DFT results

[DFT-PBEsol] trigonal ordered HgS₀.₅Se₀.₅ (P3m1, no. 156), +2.4% (0001) biaxial strain, out-of-plane dimension fixed: energy relative to the unstrained cell = 10.55 meV/atom, mean in-plane stress, positive in tension = 2.674 GPa
[DFT-PBE] rhombohedral LaScBi₂O₆ (R3, no. 146): static permittivity = 43.3
[PET-OMat-S+D3(BJ) (machine-learned potential)] Y2InGaO6 (P-6m2), -2% uniaxial strain along [1-100]: volume = 13.3 Å³/atom
[DFT-r2SCAN] orthorhombic ordered YRe₂Si₀.₅Ge₀.₅C (Amm2, no. 38) (remark: doubtful: the average over energy may be far from the value at the Fermi level itself, and can even change the other way): density of states within about 0.2 eV of the Fermi level = 0.474 states/eV per atom
[HSE03] trigonal PtSn₂S₆ (P-3m1, no. 164): calculated smallest direct gap = 2.006 eV
[DFT (LDA)] orthorhombic ordered TiSi₀.₅Ge₀.₅ (Pmmm, no. 47): lowest optical phonon at the zone centre (negative if imaginary) = 93.08 cm⁻¹
[DFT (LDA)] ordered Ge₀.₅Sn₀.₅Se₂, ultrathin sheet, under an in-plane biaxial strain of +1.6% (remark: doubtful): mean electron mass = 0.37 m_e
[MACE-MPA-0 (machine-learned potential)] hexagonal Ru₅Pt₃ (P-6m2, no. 187): energy of formation = 0.01 eV/atom
[PET-OMAD-S (machine-learned potential)] trigonal magnesium tin nitride (MgSnN₂) (P3m1, no. 156), with the lattice vectors of MgGeN₂ (remark: without LO-TO splitting): top optical phonon = 763 cm-1
[DFT-PBE] trigonal CdBeSeTe (P3m1, no. 156): density = 5.231 g/cm³, mean distance to the nearest neighbour = 2.405 Å, lattice constant a = 4.163 Å, lattice constant c = 6.937 Å, mean distance from the Be site to its 4 nearest neighbours = 2.453 Å
[DFT-PBE] ordered PtS₀.₅Se₁.₅, ultrathin sheet (remark: doubtful): electron affinity = 4.60 eV
[r2SCAN+rVV10] PdPtSi (P-62m), on the lattice of PdNiSi: density of states within about 0.2 eV of the Fermi level = 0.147 states/eV per atom
[DFT-PBEsol] monoclinic ordered In₀.₂₅Al₀.₅Ga₀.₂₅P₀.₂₅As₀.₇₅ (Pm, no. 6): shortest distance from P to its first shell of neighbours = 2.363 Å, longest distance from P to its first shell of neighbours = 2.544 Å
[DFT-PBE] In2Si2O7 (C2/m), +2% biaxial strain in the (001) plane: volume = 12.7 Å³/atom; vs expt.: unstrained In2Si2O7 (C2/m): volume 11.89 Å³/atom (300 K, diffraction)
[HSE06@PBE] tetragonal strontium magnesium tungstate (Sr₂MgWO₆) (I4/m, no. 87), P = 10 GPa: calculated band gap = 4.88 eV; vs expt.: Sr2MgWO6 (I4/m) at ambient pressure: optical gap 3.6 eV (onset of absorption, approximate)
[GLLB-SC] chalcopyrite CuAlS2 (I-42d): hole mass (harmonic mean over directions) = 0.744 m_e; vs expt.: hole mass 1.1 m_e (single crystal, heavy holes, topmost valence band V1, from exciton translation mass 1.0-1.3, exciton reflectivity analysis)
[DFT-HSE06] In2GaAlN4 (Pmm2): calculated band gap = 1.46 eV
[DFT-r2SCAN] marcasite-type iron diphosphide (Pnnm, no. 58): volume = 12.6 Å³/atom
[DFT-PBE] trigonal Ni₂HgSn (P-3m1, no. 164): volume = 18.0 Å³/atom
[PET-OMat-S+D3(BJ) (machine-learned potential)] InOBr (Pmmn), +4.5% uniaxial strain along [010], other dimensions held: lowest optical phonon at the zone centre (negative if imaginary) = 47.87 cm⁻¹
[DFT-r2SCAN] hexagonal silicon dioxide (SiO₂) (P6₄22, no. 181): volume = 13.7 Å³/atom; vs expt.: volume 13.23 Å³/atom (diffraction)
[DFT-PBEsol] Ge3Si3N8 (P-6), -2% biaxial strain in the (0001) plane (remark: doubtful): hole mass (harmonic mean over directions) = 1.278 m_e, energy relative to the unstrained cell = 13.67 meV/atom
[DFT-PBEsol] Zn3SSeTe (Imm2): calculated smallest direct gap = 1.047 eV
[DFT-PBEsol] cubic LaPdSn (F-43m, no. 216): energy of formation = -0.81 eV/atom